Q: What does DFT (r2SCAN) give for Ba<sub>2</sub>CaMgAl<sub>2</sub>F<sub>14</sub> in C2/c?
A: The volume is 12.8 Å³/atom.
As measured, Ba2CaMgAl2F14 (C2/c) has a volume of 12.85 Å³/atom (diffraction).

Task: estimate the r²SCAN+rVV10 result for sulvanite Cu3NbTe4 in P-43m.
Answer: volume 26.6 Å³/atom

Q: What does hybrid DFT (HSE06) give for Ag<sub>2</sub>MgSiSe<sub>4</sub> in Pc?
A: The volume is 25.4 Å³/atom.

Q: What does HSE06+D3 give for LiHgI3 in Cmc21?
A: The volume is 32.7 Å³/atom.